Simulation summary

compound; symmetry; system; theory; result; experiment
C8H20Cu2I2N4S4; P-1, no. 2; under 2 GPa; r2SCAN+D3(BJ); atomic volume 10.8 Å³/atom; C8H20Cu2I2N4S4 (P-1) at ambient pressure: volume = 12.75 Å³/atom (296 K, diffraction)
Zr2Pt2GaBi; I-42d, no. 122; -; DD-r2SCANH+SOC; computed minimum direct band gap 1.180 eV; -